Ga2Al2P3As (Pm) (+3.6% biaxial strain in the (100) plane, other dimensions held) was studied in HSE06@PBE, where its theoretical electronic band gap equals 1.7 eV.
tetragonal CrN (chromium(III) nitride) (I4/mmm, #139) (-1.2% (100) biaxial strain) was studied in DFT (PBEsol), where its unit-cell edge length c equals 4.011 Å, its ρ_calc equals 6.595 g/cm³, its mean NN distance equals 2.005 Å, its smallest first-neighbour distance of nitrogen equals 2.005 Å, its maximum first-shell N–neighbour separation r_max equals 2.036 Å and its strain component in the direction normal to (100) equals 0.850 %. In the lab, unstrained CrN (cubic, Fm-3m) shows a density of 6.14 g/cm³ (theoretical).
Within DFT (PBE), orthorhombic V₃GeTe₅Se (Fmm2, #42) ([010]–[001] shear strain: +1.5%) is found to have a mean NN distance of 2.717 Å, a smallest first-neighbour distance of germanium of 2.739 Å and a maximum first-shell Ge–neighbour separation r_max of 3.030 Å.
Within DFT-LDA, a nanosheet of SnZnSe₂ is found to have a hole conductivity effective mass (directional harmonic mean) of 0.765 m0.
hexagonal K₃Cl₂I (P-6m2, #187) (under an applied pressure of 8 GPa) was studied in DFT-LDA, where its lowest ω_opt(Γ) (< 0 if imaginary) equals 83.64 cm-1 and its average high-frequency dielectric constant equals 3.176.
hexagonal CaPt₂Al₉ (P6/mmm, #191) was studied in LAK, where its electronic density of states near the Fermi level (within about 0.4 eV) equals 0.301 states/eV per atom.
Within DFT (PBEsol), monoclinic Sr₄CuCoN₄ (C2/m, #12) (-0.5% (001) biaxial strain) is found to have an E_strain of 0.486 meV atom⁻¹.
rhombohedral La₂YAlO₆ (R-3, #148) was studied in revTPSS (remark: doubtful: it includes the strain energy of another functional's geometry), where its formation energy from the elements equals -3.4 eV atom⁻¹.
Within PBE+D3(BJ), trigonal TaSnTe₄ (P3m1, #156) is found to have a ρ_calc of 7.866 g/cm³, a mean NN distance of 2.866 Å, an a-axis lattice constant of 3.843 Å, a unit-cell edge length c of 13.37 Å and a ⟨dNN⟩ (Ta site, 6-fold coordination) of 2.823 Å.
orthorhombic ordered Hf₀.₅Zr₀.₅O₂ (Cmmm, #65) (+1.6% axial strain in the [001] direction) was studied in HSE06@PBE, where its theoretical electronic band gap equals 5.7 eV.
trigonal SnSi₅ (P3m1, #156) was studied in DFT (PBEsol), where its average volume per atom equals 22 A^3/atom.
RhCo3 (Cmmm) was studied in rSCAN, where its magnetic moment equals 1.7 μ_B/atom.
hexagonal ordered W₀.₅Mo₀.₅SSe (P-6m2, #187) was studied in rev-vdW-DF2, where its lowest ω_opt(Γ) (< 0 if imaginary) equals 26.13 cm-1.
h-boron nitride (P6₃/mmc, #194) (-1.6% axial strain in the [11-20] direction) was studied in GFN1-xTB (tight binding), where its average volume per atom equals 9 A^3/atom. In experiments on unstrained BN (P63/mmc), the volume is 9.04 Å³/atom (diffraction).
hexagonal AlMoCo₆ (P-6m2, #187) was studied in SevenNet-l3i5 (machine-learned potential), where its average volume per atom equals 11 A^3/atom.
Within PET-OMat-S (machine-learned potential), trigonal K₂PdC₂ (P-3m1, #164) is found to have an average volume per atom of 25 A^3/atom.
cubic OsNi₂Si (Fm-3m, #225) was studied in DFT (r2SCAN), where its electronic density of states near the Fermi level (within about 0.2 eV) equals 0.904 states/eV per atom and its ⟨vF⟩ equals 2.253 10⁵ m/s.
trigonal ordered Ga₀.₅Al₀.₅As (P-3m1, #164) was studied in DFT (r2SCAN), where its electronic density of states near the Fermi level (within about 0.2 eV) equals 0.323 states/eV per atom and its ⟨vF⟩ equals 6.957 10⁵ m/s.
Within HSE06@PBE, a nanosheet of SbAsN₂ (both in-plane lattice constants changed by +2.25%) is found to have a theoretical minimum direct band gap of 2.598 eV.
LuOBiS2 (P4/nmm) was studied in r2SCAN+D3(BJ), where its VRH shear modulus G equals 31.27 GPa, its Hill-averaged Young's modulus equals 82.23 GPa, its elastic constant C11 equals 165.6 GPa, its elastic constant C12 equals 65.77 GPa, its elastic constant C13 equals 36.37 GPa and its elastic constant C33 equals 94.52 GPa.
cubic Ta₄GeC₃ (P-43m, #215) (+1.5% axial strain in the [001] direction) was studied in PET-OMAD-S (machine-learned potential), where its lowest ω_opt(Γ) (< 0 if imaginary) equals -76.45 cm-1.
A nanosheet of ZrSSe (constrained to the PtSSe lattice) was studied in HSE06@PBE, where its theoretical minimum direct band gap equals 2.238 eV.
Within DFT (r2SCAN), monoclinic CoSn₂As₂O₁₀ (P2₁/c, #14) is found to have a maximum atom-resolved spin moment of 2.700 μB.
Within HSE06@PBE, tetragonal ordered Mg₀.₅Zn₀.₅O (P-4m2, #115) ([100]–[001] shear strain: +3%) is found to have a theoretical electronic band gap of 3.6 eV. Experiment gives Mg0.5Zn0.5O (alloy, P63mc) a band gap of 4.5 eV (film).